{"formula": "IrNi3", "sg": "R-3m", "xc": "DFT (LDA)", "density of states within about 0.4 eV of the Fermi level [states/eV per atom]": 1.633, "spin polarisation near the Fermi level [%]": -37.91, "largest spin moment on one atom [μB]": 0.671}
{"formula": "TaS2 (tantalum disulfide)", "case": "2D sheet, 180°-twisted bilayer, S-on-S stacking", "xc": "DFT-PBEsol", "density of states within about 0.2 eV of the Fermi level [states/eV per atom]": 0.743}
{"formula": "PtCoSi2", "sg": "Pmc2_1, orthorhombic", "xc": "WC", "density of states within about 0.4 eV of the Fermi level [states/eV per atom]": 0.264}
{"formula": "HfZrCN", "sg": "P3m1", "case": "1 + 1 superlattice", "xc": "DFT-PBE", "density of states within about 0.4 eV of the Fermi level [states/eV per atom]": 0.320}
{"formula": "HfTaNb2C4", "sg": "P-6m2", "case": "1 + 1 superlattice", "xc": "DFT-PBEsol", "density of states within about 0.4 eV of the Fermi level [states/eV per atom]": 0.322}
{"formula": "SnS2 (tin disulfide)", "case": "2D sheet, two monolayers in the same orientation, sulfur above sulfur", "xc": "PBEsol+D3(BJ)", "electron affinity [eV]": 5.61}
{"formula": "Li2InSb", "sg": "P4/mmm, tetragonal", "xc": "DFT-PBEsol", "volume [Å³/atom]": 19.8}
{"formula": "cubic perovskite barium germanate", "sg": "Pm-3m, cubic", "xc": "DFT-PBE", "formation energy [eV/atom]": -2.00}
{"formula": "NbMoSSeTe2", "sg": "P3m1", "case": "1 + 1 superlattice", "xc": "rev-vdW-DF2", "remark": "doubtful", "density of states within about 0.4 eV of the Fermi level [states/eV per atom]": 0.477}
{"formula": "GeSSe", "case": "2D sheet, 180°-twisted bilayer, Se-on-Se stacking", "xc": "r²SCAN+D3(BJ)", "remark": "doubtful", "electron affinity [eV]": 6.12}
{"formula": "In2Ga4AsPSb4", "sg": "P3m1", "case": "2 + 2 superlattice", "xc": "DFT-PBE", "remark": "doubtful: it includes the strain energy of another functional's geometry", "formation energy [eV/atom]": -0.18}
{"formula": "rocksalt zirconium nitride", "xc": "revTPSS", "density of states within about 0.4 eV of the Fermi level [states/eV per atom]": 0.318}
{"formula": "SnBiSbTe4", "case": "sheet", "xc": "rev-vdW-DF2", "lattice constant a [Å]": 4.374, "mean distance to the nearest neighbour [Å]": 3.090, "height between the outermost atoms [Å]": 11.24}
{"formula": "Bi2Se2Te", "case": "sheet, two layers, parallel, Se over Te", "xc": "HSE06@PBE", "ionization potential [eV]": 5.89}
{"formula": "V2CP MAX phase", "xc": "DFT-PBEsol", "formation energy [eV/atom]": -0.80}
{"formula": "ordered MgSe0.5S0.5", "sg": "P4/mmm, tetragonal", "case": "SL with (m, n) = (1, 1)", "xc": "DFT (r2SCAN)", "volume [Å³/atom]": 19.0}
{"formula": "ordered Si0.5Ge0.5", "sg": "Pmma, orthorhombic", "case": "SL with (m, n) = (2, 2)", "xc": "DFT-PBEsol", "volume [Å³/atom]": 21.3}
{"formula": "ordered Cd0.5Zn0.25Hg0.25S0.5Se0.5", "sg": "R3m, rhombohedral", "case": "SL with (m, n) = (1, 1)", "xc": "DFT-PBE", "formation energy [eV/atom]": -0.53}
{"formula": "ZrSeTe", "case": "2D sheet, bilayer, 180° twist, Te on top of Zr", "xc": "DFT (LDA)", "remark": "doubtful", "electron affinity [eV]": 5.51}
{"formula": "ordered Hf0.5Ti0.5Si0.5Ge0.5", "sg": "Pmma, orthorhombic", "case": "SL with (m, n) = (2, 2)", "xc": "DFT-PBEsol", "mean distance from Si to its 12 nearest neighbours [Å]": 2.858}
{"formula": "PtNiGe2", "sg": "Pmn21", "xc": "optB88-vdW", "volume [Å³/atom]": 15.7}
{"formula": "AgNi2In", "sg": "P4/mmm", "xc": "DFT (r2SCAN)", "formation energy [eV/atom]": 0.04}
{"formula": "ordered Mg0.5Cd0.5O", "sg": "P4/mmm, tetragonal", "xc": "DFT-PBEsol", "formation energy [eV/atom]": -1.81}
{"formula": "Ti2PdPtGeSi", "sg": "P-4m2, tetragonal", "case": "SL with (m, n) = (2, 2)", "xc": "PET-MAD-S 1.6+D3(BJ) (machine-learned potential)", "formation energy [eV/atom]": -0.82}
{"formula": "TiSe2", "case": "sheet, two layers, parallel, Se over Ti", "xc": "PBE+D3(BJ)", "lattice constant a [Å]": 3.475, "mean distance to the nearest neighbour [Å]": 2.545, "height between the outermost atoms [Å]": 9.317, "spacing of the two layers' centres [Å]": 6.178}
{"formula": "TaSSe", "case": "2D sheet", "xc": "DFT (r2SCAN)", "density of states within about 0.2 eV of the Fermi level [states/eV per atom]": 0.768}
{"formula": "Sn (tin)", "sg": "P6_3/mmc, hexagonal", "xc": "DFT-PBE", "remark": "doubtful", "density of states within about 0.4 eV of the Fermi level [states/eV per atom]": 0.583}
{"formula": "Ni6GaGe", "sg": "P4/mmm, tetragonal", "case": "SL with (m, n) = (1, 1)", "xc": "r²SCAN+rVV10", "magnetic moment [μB/atom]": 0.17}
{"formula": "otavite (cadmium carbonate)", "sg": "R-3c, rhombohedral", "xc": "DFT-PBEsol", "formation energy [eV/atom]": -1.41, "lab value": "formation enthalpy = -750.6 kJ/mol (otavite, 298 K)"}
{"formula": "MgPtTlSi", "sg": "P6_3mc, hexagonal", "xc": "DFT-PBE", "volume [Å³/atom]": 23.2}
{"formula": "cubic perovskite barium zirconate", "xc": "hybrid DFT (HSE06)", "calculated band gap [eV]": 4.71, "lab value": "band gap = 5.0 eV (perovskite, powder, optical spectroscopy)"}
{"formula": "Cu2InGaO4", "sg": "P-3m1", "case": "1 + 1 superlattice", "xc": "MACE-MPA-0 (machine-learned potential)", "bulk modulus [GPa]": 129}